Calculated properties

formula & symmetry & theory & mean atomic volume [Å³/atom] & measured \\
\hline
Hf2ZrPd4As4 & I-42m & MACE-MPA-0+D3(BJ) (machine-learned potential) & 18 & - \\
CsCuS & Cmcm & DFT-r2SCAN & 34 & - \\
Ni3Cu5 & Cmmm & DFT-HSE06 & 11 & - \\
Ba4As2O & I4mm & MACE-MPA-0 (machine-learned potential) & 34 & - \\
Ba2PdO3 & Immm & DFT-r2SCAN & 18 & volume = 17.39 Å³/atom (diffraction) \\
MgSn7O8 & Amm2 & r²SCAN+D3(BJ) & 17 & - \\
Rh2Ir3Pt3 & C222 & SCAN+rVV10 & 14 & - \\
Ca4Fe4P4CN3 & I4mm & r²SCAN+rVV10 & 13 & - \\